Calculated properties

1. Rh3AgCu2Al2 (Pmmm), +1.6% uniaxial strain along [010], other dimensions held: HSE calculated band gap 0.00 eV
2. TaMo3S5Te3 (Pm): HSE06+D3(BJ) calculated band gap 0.00 eV
3. Au5Ag5Pt2 (No. 47): vdW-DF-C09 calculated band gap 0.00 eV
4. C2N2Te (No. 64): HSE06+D3 calculated band gap 4.25 eV
5. gray As (R-3m): BLYP calculated band gap 0.00 eV [experiment: As (grey amorphous): band gap = 1.2 eV (300 K)]
6. SnMn2YSi (No. 107), +1% axial strain in the [110] direction: r²SCAN calculated band gap 0.00 eV
7. Pb3SrTa2S9 (P-3m1): GW (G₀W₀@r2SCAN) calculated band gap 1.42 eV
8. Cd6Na3Rb3AsP5 (No. 157): SCAN0 calculated band gap 1.68 eV
9. Mg2CdZnTe4 (C2): SCAN+rVV10 calculated band gap 1.91 eV
10. BiZnHf (No. 139), shear strain of +3% between the [110] and [001] directions: r²SCAN calculated band gap 0.00 eV
11. Al4YLaCa2Si4 (No. 12): HSE calculated band gap 0.00 eV
12. Zn2In3AlO8 (R-3m): HSEsol calculated band gap 3.20 eV
13. Sn3Cd2MgO6 (No. 99): rev-vdW-DF2 calculated band gap 0.22 eV
14. AuS2TaO7 (No. 63): DD-r2SCANH calculated band gap 3.59 eV
15. scheelite-type MoCaO4, under biaxial strain of -1% in the (001) plane: LDA calculated band gap 3.33 eV [experiment: unstrained MoCaO4 (tetragonal scheelite, I41/a): band gap = 3.79 eV (powder, UV-vis diffuse reflectance)]
16. Zn2MnMgN (No. 123), cell parameters taken from MgMnNi2N: GGA-PBEsol calculated band gap 0.00 eV